Simulation summary

In3P2Sb in I-4m2 was studied in PET-OMAD-S (machine-learned potential) (remark: without LO-TO splitting), where its highest-frequency Γ mode without LO–TO splitting equals 298 cm⁻¹. When In3P2Sb (alloy, F-43m) is measured, the highest zone-centre phonon is 295 cm⁻¹ (film, room-temperature Raman scattering).